Simulation summary

With DFT (LDA), we obtain for Li2TeO3 (Cc) a formation energy from the elements of -1.86 eV/atom.

Calculations on rhombohedral Ge₂BiSbS₅ (No. 160) with DFT (LDA) (remark: doubtful: it includes the strain energy of another functional's geometry) yield a formation energy from the elements of -0.31 eV/atom.

Calculations on Li3Fe3PdO8 (R-3m) with DFT (LDA) (remark: doubtful: it includes the strain energy of another functional's geometry) yield a formation energy from the elements of -1.56 eV/atom.

Calculations on Janus SnSSe with DFT (LDA) (remark: doubtful: it includes the strain energy of another functional's geometry) yield a formation energy from the elements of -0.39 eV/atom.

With PBE+D3(BJ), we obtain for rhombohedral Bi₈Te₉ (No. 166) a formation energy from the elements of -0.21 eV/atom. When Bi8Te9 (R-3m) is measured, the formation enthalpy is -286.9 kJ/mol (powder, 298 K, EMF of concentration cells).

Calculations on cubic MnHgF₄ (No. 215) with revPBE (remark: doubtful: it includes the strain energy of another functional's geometry) yield a formation energy from the elements of -1.89 eV/atom.

Calculations on hexagonal GeO₂ (germanium dioxide) (No. 194) with DFT (r2SCAN) yield a formation energy from the elements of -1.65 eV/atom. When GeO2 (phase not stated) is measured, the formation enthalpy is -2.004 eV/atom (298 K).

With LAK, we obtain for KYOS (Pmm2) a formation energy from the elements of -2.35 eV/atom.

Calculations on trigonal Zn₂CaAs₂ (No. 164) with TPSS (remark: doubtful: it includes the strain energy of another functional's geometry) yield a formation energy from the elements of -0.66 eV/atom.

With DFT (r2SCAN), we obtain for monoclinic ZnMgO₂ (No. 15) a formation energy from the elements of -2.26 eV/atom.

With MACE-MPA-0+D3(BJ) (machine-learned potential), we obtain for monoclinic HgCd₂MgS₄ (No. 8) a formation energy from the elements of -0.76 eV/atom.

With optB88-vdW, we obtain for trigonal PbGeCO (No. 156) a formation energy from the elements of -0.06 eV/atom.

Calculations on WMo3Ru12 (Pmm2) with PET-OMat-S (machine-learned potential) yield a formation energy from the elements of -0.06 eV/atom.

Calculations on trigonal V₂Zr₃HfN₆ (No. 164) with DFT (r2SCAN) (remark: doubtful: it includes the strain energy of another functional's geometry) yield a formation energy from the elements of -1.37 eV/atom.

Calculations on In4Sb2STe8 (C2/m) with DFT (LDA) (remark: doubtful: it includes the strain energy of another functional's geometry) yield a formation energy from the elements of -0.24 eV/atom.

With DFT-PBE, we obtain for monoclinic Au₆Mn₃Sr₂ (No. 15) a formation energy from the elements of -0.37 eV/atom.

Calculations on rock-salt TaC (Fm-3m) with DFT-PBEsol yield a formation energy from the elements of -0.67 eV/atom. Experimentally, TaC (Fm-3m) has a formation enthalpy of -144.1 kJ/mol (compiled thermochemical value).

Calculations on tetragonal HfTaN₂ (No. 123) with DFT (LDA) yield a formation energy from the elements of -1.72 eV/atom.

With DFT-PBE, we obtain for trigonal AuInSb₂ (No. 156) a formation energy from the elements of 0.06 eV/atom.

Calculations on tetragonal Pb₂Cs₂Cl₃I₃ (No. 115) with DFT-PBE (remark: doubtful: it includes the strain energy of another functional's geometry) yield a formation energy from the elements of -1.31 eV/atom.

Calculations on triclinic NbTaSe₅ (No. 1) with MACE-MPA-0+D3(BJ) (machine-learned potential) yield a formation energy from the elements of -0.44 eV/atom.

Calculations on rutile tin dioxide (No. 136) with DFT-PBEsol yield a formation energy from the elements of -1.78 eV/atom. Measurements on it find a formation enthalpy of -138.8 kcal/mol, or -2.006 eV/atom (rutile).

With DFT (r2SCAN), we obtain for orthorhombic Sn₂CdAg₅ (No. 25) (remark: doubtful: it includes the strain energy of another functional's geometry) a formation energy from the elements of 0.03 eV/atom.

Calculations on rhombohedral ZrTiMg₂O₆ (No. 146) with DFT-PBEsol yield a formation energy from the elements of -3.11 eV/atom.